Simulation summary

Ir6GaAl5 (Cmmm, orthorhombic) | DFT (r2SCAN) | elastic tensor component C44 133 GPa | elastic tensor component C55 134 GPa | elastic tensor component C66 83.3 GPa
ZrTa2Co9 (R-3m, rhombohedral) | DFT (r2SCAN) | net magnetic moment μ 1.1 μB/atom
Rb3BP2 (C2/c, monoclinic) | r2SCAN+rVV10 | atomic volume 32 Å³/atom; vs experimental value: volume = 32.33 Å³/atom (diffraction)
HfFe6Ga6 (Immm, orthorhombic) | DFT (r2SCAN) | net magnetic moment μ 1.1 μB/atom
Ba4Mn3O7(BO3) (Amm2, orthorhombic) | r2SCAN+U | largest sphere-integrated spin magnetic moment 3.35 μB
RbAtBr4 (C2/c, monoclinic) | r2SCAN+rVV10 | E_above_hull 0.0 meV/atom | calculated density 4.69 g/cm3 | heat of formation with spin-orbit effects included -0.852 eV per atom
NaAsF4 (P21/c) | r2SCAN+rVV10 | absolute value of the nuclear quadrupole coupling constant of arsenic 170 MHz | highest As NQR frequency 86.3 MHz
Sc2Pt5Al (Pbam, orthorhombic) | DFT (r2SCAN) | average Bader volume per Sc atom 9.1 Å^3 | average Bader volume per Pt atom 20.5 Å^3 | average Bader volume per Al atom 5.5 Å^3